Calculated properties

We ran mBJ on Bi4MoWO12 (Cm) and found that its calculated band gap is 2.08 eV. When Bi4MoWO12 (alloy, Pca21) is measured, the band gap is 2.59 eV (diffuse reflectance). When hexagonal Al3 Ge2 Hf3 Pt1(10-10) surface (P-62m) (5.9 Å thick film) is calculated with SG4, the calculated band gap is 0.00 eV. We ran PBEsol on hexagonal Ca1 Cu6 Y2(10-10) surface (P6/mmm) (6.3 Å thick film) and found that its calculated band gap is 0.00 eV. We ran HSE06 on monoclinic C2 Hf2 N3 Nb3(100) surface (C2/m) (4.6 Å thick film) and found that its calculated band gap is 0.00 eV. We ran HSE06 on monoclinic Pb3 S4 Sn1 (C2/m) and found that its calculated band gap is 0.54 eV. We ran PBEsol on orthorhombic As1 Nb3 P2(100) surface (Fdd2) (4.8 Å thick film) and found that its calculated band gap is 0.00 eV. When orthorhombic Ba1 Cu1 Mn1 Se3(110) surface (Cmcm) (7.6 Å thick film) is calculated with HSE06 (remark: doubtful), the calculated band gap is 0.28 eV. We ran PBEsol on orthorhombic Al5 Co2 Ni1 Ru2 (Amm2) and found that its calculated band gap is 0.00 eV. When tetragonal Al1 O6 Ta1 Ti1 (P4_2nm) is calculated with HSE06, the calculated band gap is 3.70 eV. We ran HSE03 on hexagonal Cu2 In3 Y3(10-10) surface (P-62m) (6.5 Å thick film) and found that its calculated band gap is 0.00 eV. When tetragonal F4 In2 Pb1 (I4/mmm) is calculated with vdW-DF3-opt1, the calculated band gap is 1.18 eV. When tetragonal Fe1 Ga1 Zr4(110) surface (P4/mcc) (9.1 Å thick film) is calculated with HISS, the calculated band gap is 0.00 eV. We ran HSE06 on monoclinic La8 S1 Sb2 Se1 Te4 (C2/m) and found that its calculated band gap is 0.00 eV. We ran HSE06 on a (11-20) film of Zr3O (about 11 Å thick, with Hf for the outermost Zr) and found that its calculated band gap is 0.00 eV. We ran HSE06 on the (010) surface of Ta3Nb2Fe (Cmmm) (13.5 Å film) and found that its calculated band gap is 0.00 eV. When a freestanding sheet of monoclinic Cl1 Sb1 Se1 (P2_1/m) (3L) is calculated with HSE12s, the calculated band gap is 1.50 eV. When rhombohedral Hf1 N4 Nb1 Zr2 (R3m) is calculated with HSE06, the calculated band gap is 0.00 eV. When a thin (11-20)-oriented layer of As2 Hf1 Mg1 (thickness t ≈ 8 Å (ordered-cell indices), Sb substitution at the outermost As sites) is calculated with HSE06, the calculated band gap is 0.00 eV. When the (101) surface of Sc2PdCu2 (I4/mmm) (9.6 Å film) is calculated with HSE06, the calculated band gap is 0.00 eV. When hexagonal Ni2 Pt1 Zn3 Zr3(10-10) surface (P-62m) (18.0 Å thick film) is calculated with HSE06, the calculated band gap is 0.00 eV. When trigonal Be1 Cd1 Te3 Zn1 (P3m1) is calculated with WC, the calculated band gap is 1.03 eV. We ran PBEsol on tetragonal Ca1 Ga1 Pt2 Si1 (P4/nmm) and found that its calculated band gap is 0.00 eV. When monoclinic Ca1 F4 Mg1(010) surface (C2/c) (10.8 Å thick film) is calculated with LDA, the calculated band gap is 6.29 eV. We ran HSE06 on tetragonal Au1 Ru2 Y3(110) surface (P4/mmm) (4.8 Å thick film) and found that its calculated band gap is 0.00 eV. When tetragonal Au5 Ca4 In1 (P4/mmm) is calculated with HISS, the calculated band gap is 0.00 eV. We ran HSE06 on Be2HgZnTe4 (Cm) and found that its calculated band gap is 1.49 eV. When tetragonal Mo1 Zr5(101) surface (P4/mmm) (12.7 Å thick film) is calculated with LDA, the calculated band gap is 0.00 eV. When the (100) surface of Ti6Ni2N (C2/m) (10.1 Å film) is calculated with LDA, the calculated band gap is 0.00 eV. When tetragonal Au1 Ba1 In2 Si1(100) surface (I4mm) (6.9 Å thick film) is calculated with r²SCAN, the calculated band gap is 0.00 eV. We ran PBEsol on orthorhombic Mo3 Nb2 Ta1(010) surface (Cmmm) (9.2 Å thick film) and found that its calculated band gap is 0.00 eV. We ran PBEsol on orthorhombic Ag1 Ga1 Mg6 (Fmmm) and found that its calculated band gap is 0.00 eV. When orthorhombic Ge1 Ir1 Y1 (Pnma) is calculated with HISS, the calculated band gap is 0.00 eV.